DFT results

| Compound | Symmetry | experiment | Functional | Shear modulus [GPa] | Young's modulus [GPa] |
|---|---|---|---|---|---|
| Ge6Rh7Sc4 | #229 | - | DFT-r2SCAN | 93 | 235 |
| Cs2MnS2 | #72 | - | DFT-r2SCAN | 8 | 20 |
| Al2GeO5 | #63 | - | DFT-r2SCAN | 108 | 279 |
| Mg7SiN6 | Ibam | - | DFT-r2SCAN | 90 | 220 |
| Au8Sc | #139 | - | DFT-r2SCAN | 17 | 50 |
| N3VZr2 | #71 | - | DFT-r2SCAN | 160 | 393 |
| Al4CoFe2 | #139 | - | DFT-r2SCAN | 79 | 193 |
| FO7Ta3 | #65 | - | DFT-r2SCAN | 128 | 330 |
| CaO6SnTi2 | #26 | - | DFT-r2SCAN | 44 | 119 |
| VP2O7 | P21 | - | r2SCAN+U | 42 | 105 |
| Ba3O6V | #2 | - | DFT-r2SCAN | 19 | 50 |
| spinel cadmium thiochromite | #227 | - | DFT-r2SCAN | 34 | 92 |
| half-Heusler niobium iron antimonide | - | - | DFT-r2SCAN | 89 | 229 |
| CaFeLaO6Sb | #1 | - | r2SCAN+U | 58 | 154 |
| MgFeIr | P4mm | - | DFT-r2SCAN | 75 | 192 |
| Au2RhSn | #123 | - | DFT-r2SCAN | 29.4 | 83.2 |
| Ti4NbIn3 | I4/mmm | - | DFT-r2SCAN | 49 | 128 |
| Fe2GeKN | #63 | - | DFT-r2SCAN | 46 | 112 |
| tetragonal dichromium boride | - | - | DFT-r2SCAN | 205 | 504 |
| Li2BeI4 | I-42m | - | r2SCAN+rVV10 | 6 | 15 |
| Li3BO3 | P21/c | - | r2SCAN+rVV10 | 46 | 116 |
| dititanium nitride (Ti2N) | #129 | - | DFT-r2SCAN | 118 | 296 |
| CaAuSb | P63mc | - | DFT-r2SCAN | 29 | 72 |
| dithorium trisulfide (Th2S3) | #62 | - | DFT-r2SCAN | 48 | 124 |
| GaN2Ti | #123 | - | DFT-r2SCAN | 143 | 359 |
| tetragonal rutile tin(IV) oxide | - | shear modulus = 101.8 GPa (single crystal, average of measured elastic constants), Young's modulus = 230 GPa (typical, dense ceramic) | DFT-r2SCAN | 99 | 255 |
| La6MoO12 | #148 | - | DFT-r2SCAN | 54 | 141 |
| orthorhombic B3Ni4 | - | - | DFT-r2SCAN | 118 | 310 |
| HfN2Sc2 | #166 | - | DFT-r2SCAN | 69.2 | 179 |
| Ge3Ta5 | #140 | - | DFT-r2SCAN | 108 | 276 |
| GeNi8Si7 | #2 | - | DFT-r2SCAN | 86.8 | 224 |
| NaO9P3Sr | #2 | - | r2SCAN+rVV10 | 29 | 76 |